{"compound": "GaAl5P5As", "space_group": "Cm, monoclinic", "system": "(001) biaxial strain, ε = -2%", "method": "r²SCAN+D3(BJ)", "volume [Å³/atom]": 20}
{"compound": "BaIrAsO6", "space_group": "P312", "method": "HSE06", "volume [Å³/atom]": 14}
{"compound": "ordered Cs0.5Rb0.5O", "space_group": "C222_1, orthorhombic", "method": "PBEsol", "volume [Å³/atom]": 23}
{"compound": "ordered Ca2SiSe3.5S0.5", "space_group": "Pm, monoclinic", "system": "(100) biaxial strain, ε = +0.8%", "method": "vdW-DF", "volume [Å³/atom]": 27}
{"compound": "CuAgAl2S2Se2", "space_group": "P1", "method": "PBEsol", "volume [Å³/atom]": 21}
{"compound": "CaNiCu2", "space_group": "R3m", "method": "HSE06", "volume [Å³/atom]": 18}
{"compound": "Ta3W", "space_group": "P2/m, monoclinic", "method": "EAM (force field)", "volume [Å³/atom]": 17}
{"compound": "CdMg2S2Se", "space_group": "R3m, rhombohedral", "system": "at 8 gigapascals", "method": "OFR2", "volume [Å³/atom]": 22}
{"compound": "Ti2Mo2C3N", "space_group": "Cmmm, orthorhombic", "method": "PET-MAD-S 1.6 (machine-learned potential)", "volume [Å³/atom]": 10}
{"compound": "BaRh2Sn", "space_group": "R-3m", "method": "HSE06", "volume [Å³/atom]": 25}
{"compound": "Rb2SeBr4", "space_group": "I4/mmm, tetragonal", "system": "(110) biaxial strain, ε = -1%", "method": "rSCAN", "volume [Å³/atom]": 38}
{"compound": "ordered InP0.25Sb0.75", "space_group": "P3m1, trigonal", "method": "HSE06", "volume [Å³/atom]": 33}
{"compound": "BaMgLi2V2O8", "space_group": "P-3, trigonal", "method": "PET-OMAD-S (machine-learned potential)", "volume [Å³/atom]": 12}
{"compound": "Cs2PdF3Cl", "space_group": "Amm2, orthorhombic", "method": "LC-ωPBE", "volume [Å³/atom]": 27}
{"compound": "CsK2I3", "space_group": "P-3m1, trigonal", "method": "PBEsol", "volume [Å³/atom]": 47}
{"compound": "Zr5S2Se6Te2", "space_group": "P3m1", "method": "r²SCAN+rVV10", "volume [Å³/atom]": 26}
{"compound": "RuGe2", "space_group": "C2/m", "system": "at 5 GPa", "method": "r²SCAN+SOC", "volume [Å³/atom]": 15}
{"compound": "K2ScBiTe4", "space_group": "P2/m", "method": "SCAN", "volume [Å³/atom]": 35}
{"compound": "CsRbHfBr4I2", "space_group": "Cm, monoclinic", "method": "rSCAN", "volume [Å³/atom]": 39}
{"compound": "MgPbSSe", "space_group": "P4/mmm, tetragonal", "method": "PBEsol", "volume [Å³/atom]": 24}
{"compound": "titanium(III) oxide", "space_group": "Immm, orthorhombic", "method": "vdW-DF3-opt2", "volume [Å³/atom]": 10, "expt.": "Ti2O3 (R-3c): volume 10.53 Å³/atom (diffraction)"}
{"compound": "wurtzite cadmium selenide", "system": "-0.75% axial strain in the [11-20] direction", "method": "WC", "volume [Å³/atom]": 29, "expt.": "unstrained CdSe (P63mc): volume 28.05 Å³/atom (diffraction)"}
{"compound": "Rb6OTe2", "space_group": "P-3m1, trigonal", "method": "SevenNet-l3i5 (machine-learned potential)", "volume [Å³/atom]": 38}
{"compound": "Pd3FeAg2", "space_group": "P4/mmm", "method": "HSEsol", "volume [Å³/atom]": 15}